Calculated properties

DFT-HSE06 predicts that Ta_Zn (site 2 of 8) in zinc sulfide (P3m1) (sublattice concentration 1/24) has a theoretical widest gap near the Fermi level of 1.432 eV, a theoretical gap between filled and empty levels of 0.000 eV, a net spin moment of the cell of 3 μB and a largest spin moment on one atom of 1.362 μB. Measurements on undoped ZnS (F-43m) find a band gap of 3.7 eV (295 K, optical transmission).
DFT-HSE06 gives the europium(II) chloride (010) surface (Pnma) (4.4-Å-thick slab) a net moment of 2.33 μB/atom.
DFT-HSE06 gives P_Ni (q = 0) in Cs2NiP2S6 (P2_1/c) (44-atom simulation cell) a theoretical widest gap near the Fermi level of 1.927 eV, a theoretical gap between filled and empty levels of 1.927 eV, a net spin moment of the cell of 5 μB and a largest spin moment on one atom of 1.584 μB.
r²SCAN+SOC predicts that the MoRhPt (110) surface (I4mm) (5.8-Å-thick slab) has a density of states within about 0.2 eV of the Fermi level of 1.134 states/eV per atom.
DFT-PBEsol gives La2Ir2Au (P2/m) a bulk modulus of 101 GPa.
SCAN+rVV10 gives Mn_Re in KReBr6 (R-3) (sublattice concentration 1/4) (remark: doubtful) a net spin moment of the cell of 8.01 μB and a largest spin moment on one atom of 3.202 μB.
r²SCAN+rVV10 predicts that TaMo3Se7Te (P3m1) has a lattice constant a of 3.373 Å and a lattice constant c of 26.27 Å.
PBEsol+DMFT predicts that FeCo3B4 (Pm) has a largest lasting moment of a d shell in the paramagnet of 0.632 μB and a largest instantaneous moment of a d shell of 1.800 μB.